| Formula | Symmetry | Case | Method | Remark | Result | expt. |
|---|---|---|---|---|---|---|
| anti-CdI2-type Ta₂C | - | neutral V_{C} center, 27-atom cell | r2SCAN+rVV10 | - | D(E) averaged from about 0.4 eV below to about 0.4 eV above EF 0.356 states/eV per atom | - |
| 1T-TaSe₂ | - | In_{Ta} center, under -3% of biaxial strain in the (0001) plane, 1 in 9 | PBE+D3(BJ) | - | a 3.337 Å; cell parameter along the c axis 6.277 Å; average distance from the dopant site to its 6 nearest neighbors 2.651 Å; relative variation of the volume per atom 0.374 % | - |
| TiCo₂NiSi₅ | Imm2, orthorhombic | neutral V_{Ti} center, 36-atom cell | r2SCAN+rVV10 | - | D(E) averaged from about 0.4 eV below to about 0.4 eV above EF 0.406 states/eV per atom | - |
| Sr₂TiNbO₆ | P4/mmm, tetragonal | neutral V_{O} center (next to 2 Ti), 30-atom cell, from the pure elements | MACE-MPA-0 (machine-learned potential) | - | formation energy 5.70 eV | - |
| rock-salt TiC | Fm3̄m, cubic | (110) surface, 7.6 Å film | PBE | - | work function φ 4.05 eV | work function = 3.7 eV ((110) face) |
| Hg₄Zn₂Se₂STe₃ | Pm, monoclinic | - | PET-OMAD-S (machine-learned potential) | - | formation energy from the elements -0.26 eV atom⁻¹ | - |
| BaSrTi2O6 | Imm2 | - | PBE | - | theoretical max. energy gap near EF 2.169 eV; theoretical energy gap between occupied and unoccupied states 2.169 eV | Ba0.5Sr0.5TiO3 (alloy, Pm-3m): optical gap = 3.2 eV (film, spin-coated at 8000 rpm on Si(100), annealed 850 C, reflectance Tauc plot) |
| NbCoPb | F4̄3m, cubic | (110) surface, 10.6 Å film | LDA | doubtful: the gap is so narrow that the bands may be crossed or inverted | theoretical Eg^dir 0.021 eV | - |
| Cs₂RbI₃ | I4/mmm, tetragonal | (110) surface, 15.1 Å film | HSE06@PBE | - | IP 6.15 eV | - |
| cubic GeTe | Fm3̄m, cubic | neutral Te_{Ge} center, 32-atom cell | PBEsol | doubtful | D(E) averaged from about 0.4 eV below to about 0.4 eV above EF 0.245 states/eV per atom | - |
| LaGa2 | P6/mmm | - | PBEsol | - | volume per atom 23.3 A^3/atom | volume = 23.79 Å³/atom (diffraction) |
| InAl₃N₂AsP | Pm, monoclinic | - | PET-MAD-S 1.6 (machine-learned potential) | - | volume per atom 16.7 A^3/atom | - |